Simulation summary

Compound  Symmetry  Functional  Remark  Result  lab value
K3CdB5O10  P21/c  GGA-PBEsol  it relaxed far from the starting structure  theoretical least direct gap 3.88 eV  -
rock-salt EuO  -  r2SCAN+D3  -  elastic constant C33 228 GPa; elastic constant C44 55.5 GPa; elastic constant C66 55.5 GPa  C44 = 54.2 GPa (78 K)
beryllium bromide (BeBr2)  Ibam  r2SCAN meta-GGA  -  lattice constant a 5.767 Å; lattice constant b 10.742 Å; lattice constant c 5.565 Å  a = 5.569, b = 10.405, c = 5.543 Å (diffraction, on the paper's own axes)
clathrate-I Ba4Au3Ge20  -  revTPSS  -  volume 23 Å³ per atom  volume = 23.32 Å³/atom (diffraction)
tetragonal MgF2  -  PET-OMAD, harmonic, on a structure that the potential relaxed and DFT didn't  without LO-TO splitting  highest zone-center phonon 500 cm⁻¹  highest zone-centre phonon = 515 cm⁻¹ (polarized Raman scattering at room temperature)
Ti2AlC MAX phase  P63/mmc  MS2  -  bulk modulus 148 GPa  bulk modulus = 144 GPa (MAX phase)
RbCuZrSe3  Cmcm  DFT-LDA  -  theoretical least direct gap 0.09 eV  band gap = 0.95 eV (diffuse reflectance)
Ni3TeO6  R3  r2SCAN+D3  -  longitudinal speed of sound 6.91 km/s; transverse speed of sound 3.68 km/s; Debye temperature 563 K  -
perovskite YTiO3  Pnma  LAK  -  formation energy -3.5 eV per atom  -
CuHg(SeO3)2  P21/c  DFT-LDA  -  theoretical band gap 0.7 eV  -
WOCl4  I4  rVV10  without LO-TO splitting  highest zone-center phonon 764 cm⁻¹  -
NaLuS2  R-3m  B3LYP  -  theoretical least direct gap 4.80 eV  -
cesium arsenide (Cs3As)  P63cm  r2SCAN0  -  volume 47 Å³ per atom  volume = 46.77 Å³/atom (293 K, diffraction)
beryllium boride (Be4B)  P4/nmm  rVV10  -  bulk modulus 141 GPa  bulk modulus = 132 GPa (ceramic, contains BeO and BeB2 impurities and some porosity)
ZrSeS  P3m1  GGA-PBE  -  volume 28 Å³ per atom  -
tellurantimony (Sb2Te3)  -  DFT-LDA  -  elastic constant C33 57.9 GPa; elastic constant C44 39.8 GPa; elastic constant C66 32.9 GPa  -